First-principles data

Calculations on AsBiKRb5 (P3m1) with optB88-vdW yield a computed band-gap energy of 0.00 eV.

Calculations on the (110) facet of CoRh2Ru (P4/mmm) (7.5 Å thin film) with DFT-PBEsol yield a computed band-gap energy of 0.00 eV.

Calculations on the (11-20) facet of ordered Cd0.8Hg0.2Se (R3m) (4.3 Å thin film) with DFT-HSE06 yield a computed band-gap energy of 2.54 eV.

With DFT-HSE06, we obtain for the (010) facet of AsCoSc2 (Amm2) (10.7 Å thin film) a computed band-gap energy of 0.00 eV.

With HSEsol, we obtain for the (100) facet of CHf5N4 (C2/m) (18.5 Å thin film) a computed band-gap energy of 0.00 eV.

Calculations on the (11-20) surface of Co4NiCu2 (R-3m) (6.2 Å film) with DFT-PBEsol yield a computed band-gap energy of 0.00 eV.

Calculations on Fr2I4Sn (I4/mmm) with r2SCAN+rVV10 yield a computed band-gap energy of 1.15 eV.

In experiments on bulk ZnSe0.5Te0.5 (alloy, F-43m), the band gap is 2.12 eV. With DFT-r2SCAN, we obtain for the (110) facet of ordered ZnSe0.5Te0.5 (I-42d) (6.2 Å thin film) a computed band-gap energy of 2.11 eV.

Calculations on the (110) surface of Al2PAs (I-42d) (9.8 Å film) with DFT (LDA) yield a computed band-gap energy of 0.87 eV.

Calculations on AlCo3Hf2 (P6_3/mmc) with DFT-r2SCAN yield a computed band-gap energy of 0.00 eV.

As measured, N2OTaY (alloy, Pnma) has a band gap of 2.1 eV (diffuse reflectance). Calculations on N2OTaY (Pmc2_1) with AM05 yield a computed band-gap energy of 2.43 eV.

Calculations on the (100) facet of GeHfMo (Pnma) (10.4 Å thin film) with BEEF-vdW yield a computed band-gap energy of 0.00 eV.

With DFT-PBEsol, we obtain for AuSb2Sn4 (C2/m) a computed band-gap energy of 0.00 eV.

Calculations on Ce2InPd2 (P4/mbm) with PBEsol+SOC (remark: doubtful) yield a computed band-gap energy of 0.00 eV.

Calculations on the (11-20) facet of ordered HfAs0.5P0.5 (P6_3/mmc) (3.7 Å thin film) with DFT-HSE06 yield a computed band-gap energy of 0.00 eV.

Calculations on Cd8Mg2S6Se3Te (Pm) with DFT-HSE06 yield a computed band-gap energy of 1.66 eV.